Task: estimate the r2SCAN result for W6PtRh (space group P4/mmm) (+2% uniaxial strain along [001]).
Answer: cell parameter a 3.931 angstrom, lattice constant c 8.080 angstrom, density 18.64 g/cm³, average distance from each atom to its closest neighbor 2.779 angstrom, shortest W–X distance (X in the first shell) 2.779 angstrom and longest W–neighbour distance in the first coordination sphere 2.826 angstrom

Task: estimate the PBEsol result for orthorhombic LiMgIr4Sn4 (space group Pmm2) (under biaxial strain of -1.5% in the (001) plane).
Answer: average volume per atom 18.1 Å³/atom

Experimentally, Nd2CuO4 (I4/mmm) has an ordered moment of 1.3 μB (for Nd, roughly, at 0.4 K, by neutron scattering, on a single crystal).
Task: estimate the PBEsol result for tetragonal neodymium cuprate (space group I4/mmm).
Answer: density of states within about 0.2 eV of the Fermi energy 1.686 states/eV per atom, near-E_F spin polarization 95.46 % and maximum site-projected spin moment 2.750 Bohr magnetons

Task: estimate the HSE06 result for monoclinic ordered Ba0.5Ca0.5RhO4 (space group C2).
Answer: computed energy band gap 1.24 eV